Q: What does HSE06 give for V3Ru4Zn in R-3m?
A: The calculated electronic band gap is 0.00 eV.

Task: estimate the r2SCAN+D3(BJ) result for a free-standing 2D crystal of C₃NH₅I (fixed C₃NH₅Br cell).
Answer: EA 2.84 eV

Q: What does r²SCAN give for CsCdSbP₂ in C2/m?
A: The formation energy per atom is -0.26 eV per atom.

Q: What does PBEsol give for ordered Sr₂Al₂.₅Ga₀.₅ in Amm2?
A: The calculated electronic band gap is 0.00 eV.

Task: estimate the r²SCAN result for V2C in P-3m1 (on the lattice of Ta2C).
Answer: DOS within ~0.2 eV of E_F 0.901 states/eV per atom, mean carrier speed at the Fermi energy 1.645 10⁵ m/s, elastic constant C11 -1.90 GPa, elastic constant C12 -232.1 GPa, elastic constant C13 -187.8 GPa and elastic constant C33 -52.41 GPa

Task: estimate the PBEsol+DMFT result for RhNi₃Pd₂ in P4/mmm.
Answer: largest long-lived d-shell local moment in the paramagnetic state 0.602 Bohr magnetons, largest equal-time local magnetic moment of any d shell 1.290 Bohr magnetons and quasiparticle mass enhancement 1.943

Q: What does r²SCAN give for YAl₂N₃ in Amm2?
A: The reciprocal of the direction-averaged inverse hole effective mass is 0.375 m0.

Task: estimate the r²SCAN result for ordered Sr₀.₅Ca₀.₅P₂ in C2 (at 1 gigapascals) (remark: doubtful: the k-mesh, or the interpolation on it, may be too coarse).
Answer: DOS within ~0.2 eV of E_F 0.239 states/eV per atom

Q: What does HSE12s give for φ-AgIn₂ in I4/mcm?
A: The cell volume per atom is 22.8 Å³/atom.
In the lab, it shows a volume of 22.17 Å³/atom (diffraction).

Task: estimate the PBEsol result for K₂SrPbGe₂O₇ in P3.
Answer: cell volume per atom 18.1 Å³/atom

Q: What does PET-OMat-S (machine-learned potential) give for Ta₃Mo₅ in Imm2 (remark: without LO-TO splitting)?
A: The highest phonon wavenumber at q = 0 (without LO–TO splitting) is 239 cm-1.

Q: What does TM give for PuO in R3̄m (remark: doubtful)?
A: The DOS within ~0.4 eV of E_F is 1.096 states/eV per atom.

Task: estimate the PBEsol result for In6GaAs7 in R3 (on the lattice of In6GaP7) (remark: doubtful: the gap is so narrow that the bands may be inverted).
Answer: reciprocal of the direction-averaged inverse hole effective mass 0.052 m0

Q: What does TM give for NpAlGa in P6/mmm (remark: doubtful)?
A: The total magnetic moment per atom is 0.25 μ_B/atom.

Q: What does r²SCAN give for TiMoIr₂Co₄ in Cmmm (remark: doubtful: it includes the strain energy of another functional's geometry)?
A: The formation energy per atom is -0.19 eV per atom.

Q: What does HSE12s give for Hf₂MoPb in P4/mmm?
A: The calculated electronic band gap is 0.00 eV.